LaNdBiO2 (space group P4/mmm) by PBEsol → magnetic moment per atom 0.6 μB per atom
Mg3S2Te (space group P63mc) by SevenNet-0 (machine-learned potential) (remark: without LO-TO splitting) → ω_max(Γ) 343 cm⁻¹
Hf4Ni3Co (space group Pmmm) by PET-OMat-S (machine-learned potential) → K0 147 GPa
Ba2PdNiSb2 (space group P-6m2), +2.4% biaxial strain in the (0001) plane, other dimensions held by PBEsol → calculated E_gap 0.0 eV
CaAl2ZrO6 (space group R32) by PBEsol → effective mass of electrons 1.70 mₑ
NbRe2Se2Te4 (space group P3m1) by PBEsol → D(E) averaged from about 0.2 eV below to about 0.2 eV above EF 0.840 states/eV per atom, spin polarization P close to the Fermi level 14.81 %, largest local magnetic moment (spin contribution) 0.481 μB
Hf2Ni2GaBi (space group P-4m2) by GW (G0W0@HSE06) → calculated direct gap Eg,dir 0.728 eV
Lu3CuO6 (space group P-1), -1.5% uniaxial strain along [010] by HSE06 → calculated E_gap 1.7 eV
RbCuWO4 (space group I-4), +1.5% biaxial strain in the (001) plane by HSE06 → calculated direct gap Eg,dir 3.518 eV, E(ε) − E(0) 0.738 meV/atom, half-trace of the in-plane stress tensor (compression negative) 0.566 GPa
GaSH (space group P1) by HSE06+D3(BJ) → calculated direct gap Eg,dir 3.542 eV
CaPbSn2O6 (space group Fm-3m) by SevenNet-l3i5 (machine-learned potential) → elastic Debye temperature θD 471.0 K
ZrSi (space group Cmmm) by LDA → calculated E_gap 0.0 eV; vs experiment: ZrSi (phase not stated): band gap 0 eV (metallic, no gap)
InGa5AsSb5 (space group P3m1) by B1WC → average volume per atom 28 Å³/atom
Sr3Ga2As4 (space group C2/c) by r2SCAN → effective mass of electrons 0.34 mₑ
MgLa2SnO6 (space group R-3) by HSE06 → calculated E_gap 6.0 eV
HfZr2NiSi4 (space group Pm), -2.25% biaxial strain in the (010) plane by MACE-MPA-0 (machine-learned potential) → average volume per atom 16 Å³/atom
WSn2 (space group Fddd) by r2SCAN → average volume per atom 21 Å³/atom
TaMo2Te6 (space group C2/m) by rev-vdW-DF2 (remark: doubtful: it includes the strain energy of another functional's geometry) → E_f -0.2 eV per atom
MgCdZn2O4 (space group R3m), +1% uniaxial strain along [0001] by MACE-MPA-0 (machine-learned potential) → E(ε) − E(0) 0.668 meV/atom, uniaxial stress (tension positive) 1.598 GPa
ZrTi2Pt2NiGe3 (space group P1), P1 order with 56% unlike pairs by PBEsol (remark: doubtful) → effective mass of electrons 1.29 mₑ
TaIrCu4 (space group F-43m) by PBEsol → K0 238 GPa
C12H12S4 (space group P21/c), at 3 GPa by r2SCAN+D3(BJ) → lattice parameter along the a axis 5.965 angstrom, lattice constant b 13.12 angstrom, c 12.58 angstrom, mass density 1.922 g/cm³, average nearest-neighbor distance 1.236 angstrom, minimum distance from S to its nearest neighbors 1.731 angstrom
MoCo3Pt2Ni2 (space group P-4m2), at 4 GPa by PBEsol → calculated E_gap 0.0 eV
VNb3Mo3Al (space group R3) by MACE-MPA-0 (machine-learned potential) → C44 95.59 GPa, ν_VRH 0.336, longitudinal wave speed cL in a polycrystal 5.863 km/s, speed of sound (shear waves, polycrystal) 2.915 km/s, elastic Debye temperature θD 382.4 K
Sc6MgZnO2 (space group Fm-3m), +1.6% biaxial strain in the (110) plane by HSE06 → calculated E_gap 0.0 eV
ZrTiSe2Te2 (space group P-3m1) by optB88-vdW → calculated E_gap 0.0 eV
NaAlSe2 (space group I4/mcm) by PBEsol+D3(BJ) → VRH shear modulus G 20.24 GPa, E_Hill 51.75 GPa, C11 52.40 GPa, C12 34.15 GPa, C13 15.22 GPa
La3Pd2Ge2 (space group Immm) by r2SCAN → average volume per atom 26 Å³/atom
CuTaNbSb3 (space group I212121) by HSE06 → D(E) averaged from about 0.4 eV below to about 0.4 eV above EF 0.405 states/eV per atom
ditantalum boride (Ta2B) (space group I4/mcm), +1.5% uniaxial strain along [100] by PET-OMat-S (machine-learned potential) → average volume per atom 14 Å³/atom; vs experiment: unstrained Ta2B (I4/mcm): volume 13.56 Å³/atom (diffraction)
cubic perovskite strontium metasilicate, -1.5% biaxial strain in the (001) plane, other dimensions held by TASK (remark: doubtful) → hole effective mass (harmonic mean over directions) 0.887 mₑ
Ba3FeTa2O9 (space group P-3m1) by r2SCAN → largest local magnetic moment (spin contribution) 3.678 μB